[PBE+D3(BJ)] PdAs2 (I4/mmm), neutral As vacancy, 27-atom cell: density of states N(E) averaged over approximately E_F ± 0.4 eV = 0.374 states/eV per atom
[rSCAN] In2Ga3AlAs5P (Cm): theoretical E_g = 0.83 eV
[revPBE] Mn-Co-Pt-Ni compound MnCoPtNi (Imma, orthorhombic): density of states N(E) averaged over approximately E_F ± 0.4 eV = 1.127 states/eV per atom, spin polarization ratio near the Fermi energy = 4.76 %, highest spin moment of any atom = 2.992 Bohr magnetons
[GGA-PBEsol] AgCs5S2Se (Cm, monoclinic) (remark: doubtful: it includes the strain energy of another functional's geometry): ΔH_mix relative to Cs5AgSe3 (P31m) and Cs5AgS3 (P31m) = -1.000 meV per atom
[revTPSS] HgMg3S3Se (Pm, monoclinic), neutral Hg monovacancy, 32-atom cell, from the pure elements (remark: doubtful: it includes the strain energy of another functional's geometry): energy of formation = 1.85 eV
[GGA-PBEsol] Ge4SeTe3 (R3m, rhombohedral): bulk modulus K = 44 GPa
[DFT-LDA] HgZn5Se6 (Pm), neutral Se vacancy (site 3 of 6), 24-atom cell, from the pure elements (remark: doubtful: it includes the strain energy of another functional's geometry): energy of formation = 4.25 eV
[r²SCAN] Ta2Nb4O15 (tantalum niobium oxide) (Cm, monoclinic) (remark: doubtful): mean nearest-neighbour distance = 1.922 Å
[GGA-PBEsol] SrZnO2 (Pnma), (001) surface, 16.9 Å film: E_surf = 1.05 J/m2
[GGA-PBEsol] C3Ge3Si2 (P3m1, trigonal), neutral Ge monovacancy (site 2 of 3), 32-atom cell: density of states N(E) averaged over approximately E_F ± 0.4 eV = 0.146 states/eV per atom
[optB86b-vdW] hexagonal GaTe (P63/mmc): theoretical E_g = 0.00 eV [observed: GaTe (P63/mmc): smallest direct gap = 1.45 eV (film, optical transmission)]
[PET-MAD-S 1.6 (machine-learned potential)] CdHgTe2 (cadmium mercury telluride) (P-4m2, tetragonal): isotropic shear modulus μ (Hill approximation) = 8.38 GPa, modulus of elasticity (Hill average) = 23.41 GPa, ΔH_mix relative to HgTe (F-43m) and CdTe (F-43m) = 0.830 meV per atom, Poisson's ratio ν_H in the Hill approximation = 0.397, polycrystalline longitudinal elastic wave velocity v_l = 2.714 km s⁻¹, transverse wave speed c_T in a polycrystalline solid = 1.121 km s⁻¹